Q: What does r²SCAN+U give for MgMnFeF6 (P42nm)?
A: The formation energy is -3.1 eV/atom.

Q: What does r²SCAN give for orthorhombic Ga7Pd4La3 (Immm)?
A: The formation energy is -0.8 eV/atom.

Task: estimate the r²SCAN result for orthorhombic VSiB (Pmmm).
Answer: net magnetic moment 0.0 μB/atom

Task: estimate the r²SCAN result for B2 GaRh (Pm-3m).
Answer: density 10.59 g/cm³, cohesive energy 4.87 eV/atom and states at Fermi level 0.30 per eV per atom

Q: What does GGA-PBE give for spinel CdCr2O4 (Fd-3m)?
A: The volume is 12 Å³/atom.
Measurements on CdCr2O4 (Fd-3m) find a volume of 11.34 Å³/atom (diffraction).

Task: estimate the HSE result for KBrF4 (I4/mcm).
Answer: calculated band gap 5.1 eV

Task: estimate the GGA-PBE result for monoclinic double perovskite MnCoGd2O6.
Answer: net magnetic moment 0.0 μB/atom

Q: What does r²SCAN+rVV10 give for trigonal Au3CsS2 (P-3m1)?
A: The volume is 28 Å³/atom.
In experiments on it, the volume is 28.11 Å³/atom (diffraction).